Computed values

r2SCAN+rVV10 predicts that AlBNP in P3m1 (remark: doubtful: it includes the strain energy of another functional's geometry) has a formation energy of -0.4 eV/atom.
PBEsol gives HfNbC₂ in P-6m2, No. 187 a formation energy of -0.6 eV/atom.
TPSS gives Hf₄PtMg in C2/m, No. 12 (remark: doubtful: it includes the strain energy of another functional's geometry) a formation energy of -0.3 eV/atom.
PBE+D3(BJ) predicts that Bi₂Sb₂Se₃Te₃ in Cm, No. 8 has a formation energy of -0.2 eV/atom.
LDA predicts that Nb₂S₃Se in P3m1, No. 156 (remark: doubtful: it includes the strain energy of another functional's geometry) has a formation energy of -1.2 eV/atom.
rSCAN gives ScLa₂InO₆ in R3, No. 146 (remark: doubtful: it includes the strain energy of another functional's geometry) a formation energy of -3.3 eV/atom.
r²SCAN gives Pb₃SiGe₄ in P3m1, No. 156 (remark: doubtful: it includes the strain energy of another functional's geometry) a formation energy of 0.3 eV/atom.
PBE+U gives Sr3Mg2Eu2P6 in Pbam a formation energy of -0.9 eV/atom.
r2SCAN+D3(BJ) gives moissanite-6H (SiC) (started as P63mc (form 2)) a formation energy of -0.4 eV/atom. When it is measured, the formation enthalpy is -65.2 kJ/mol, or -0.338 eV/atom (6H, 298 K).
MACE-MPA-0 (machine-learned potential) predicts that Mo₆NiSe₈ in R-3, No. 148 has a formation energy of -0.4 eV/atom.
r²SCAN predicts that TaMnFe₄ in P-6m2, No. 187 (remark: doubtful: it includes the strain energy of another functional's geometry) has a formation energy of -0.1 eV/atom.
MACE-MPA-0 (machine-learned potential) predicts that LiNbO₃ in R-3c, No. 167 has a formation energy of -2.3 eV/atom. Experimentally, LiNbO3 (rhombohedral, R3c) has a formation enthalpy of -1342 kJ/mol (powder, 298 K, oxide melt solution calorimetry with thermochemical cycle).
PBE predicts that fluorite-type GeO₂ has a formation energy of -1.0 eV/atom. Experiment gives GeO2 (phase not stated) a formation enthalpy of -560.8 kJ/mol.
TPSS gives HfTaGe₂ in P4/mmm, No. 123 a formation energy of -0.3 eV/atom.
SevenNet-0+D3(BJ) (machine-learned potential) predicts that CdHg₄S₅ in I-4m2, No. 119 has a formation energy of -0.3 eV/atom.
PET-MAD-S 1.6 (machine-learned potential) predicts that NbSiC₂ in R3m, No. 160 has a formation energy of 0.0 eV/atom.
LDA gives SnGe₃S₂Se₂ in Imm2, No. 44 (remark: doubtful: it includes the strain energy of another functional's geometry) a formation energy of -0.3 eV/atom.
r2SCAN+rVV10 gives hexagonal Mg₂Ni in P6₂22, No. 180 (remark: doubtful: it includes the strain energy of another functional's geometry) a formation energy of -0.1 eV/atom. In experiments on Mg2Ni (P6222), the formation enthalpy is -0.179 eV/atom (hexagonal, 298 K).
MACE-MPA-0 (machine-learned potential) gives Mn₂CoNi₂ in I4mm, No. 107 a formation energy of 0.0 eV/atom.
LAK gives Mo2RuCo in P3m1 (remark: doubtful: it includes the strain energy of another functional's geometry) a formation energy of 0.3 eV/atom.
PBEsol gives Sr₂AlTaO₆ in P4/mmm, No. 123 a formation energy of -3.1 eV/atom.
PBE gives Ga₅AlAs₅P in P3m1, No. 156 a formation energy of -0.4 eV/atom.
PBEsol predicts that SnSiO4 in P2 has a formation energy of -2.1 eV/atom.
PBEsol predicts that MgNb₃ in Fm-3m, No. 225 has a formation energy of 0.3 eV/atom.